PdS2 (Pbca) by PBE+D3(BJ) -> volume 18.2 Å³ per atom; vs experiment: volume = 18.99 Å³/atom (diffraction)
Hf2ZrS5Se (P3m1), +1.5% equibiaxial strain in (0001) by PBE+D3(BJ) -> volume 22.6 Å³ per atom
K3Re2OBr10 (I4/mmm), -1% uniaxial deformation along [001] by PBEsol -> volume 30.0 Å³ per atom
Ga2AlP3 (I-4m2) by PBE -> volume 21.2 Å³ per atom
AlB7Sb8 (Pmm2) by optB88-vdW -> volume 25.0 Å³ per atom
TiMn3P4O16 (Pm) by PBE+U -> volume 12.5 Å³ per atom
β-Sn3N4 (P63/m) by PET-OMat-S (machine-learned potential) -> volume 17.1 Å³ per atom
Ti2NbTaSi8 (Pmm2) by PET-OMat-S (machine-learned potential) -> volume 14.7 Å³ per atom
SnPbZr2O6 (Pmm2), +0.75% uniaxial strain along [010] by PBE -> volume 14.9 Å³ per atom
TaSbO5 (I4mm) by MACE-MPA-0 (machine-learned potential) -> volume 19.0 Å³ per atom
Zn (R-3m) by PET-MAD-S 1.6 (machine-learned potential) (remark: doubtful: it relaxed to a cell whose proportions differ from the given one's by over 8%) -> volume 14.4 Å³ per atom; vs experiment: Zn (P63/mmc): volume = 15.21 Å³/atom (diffraction)
ordered Al0.75In0.25P (Amm2) by GFN1-xTB (tight binding) -> volume 22.7 Å³ per atom
Na2ZnHfO4 (C2/m) by r2SCAN -> volume 11.5 Å³ per atom
TaVSe5 (P2/m) by PBEsol -> volume 26.9 Å³ per atom
TiTaC2 (P2/m), +0.75% uniaxial strain along [001] by PBEsol -> volume 10.5 Å³ per atom
SiC7 (P-43m), +2.4% biaxial strain in the (001) plane by PBE -> volume 7.2 Å³ per atom
Li2SnMoO6 (R3) by CHGNet 0.3.0 (machine-learned potential) -> volume 11.8 Å³ per atom
ordered Sn0.75Ge0.25O2 (C2/m), -2.4% uniaxial deformation along [010] by PET-OMat-S (machine-learned potential) -> volume 11.8 Å³ per atom
LiAg2H6 (P321), +3% equibiaxial strain in (10-10) by LDA -> volume 8.9 Å³ per atom
Sr4Tm2Fe7O15 (Cmmm) by PBE+U -> volume 13.6 Å³ per atom
Nb6CN5 (P2/m) by revPBE -> volume 11.1 Å³ per atom
PdNi2 (C2/c) by PET-OMat-S (machine-learned potential) -> volume 12.4 Å³ per atom
BaSr2MgGe2O8 (P-3m1) by SevenNet-l3i5 (machine-learned potential) -> volume 14.4 Å³ per atom
InAlAsSb (Pm) by r2SCAN -> volume 28.8 Å³ per atom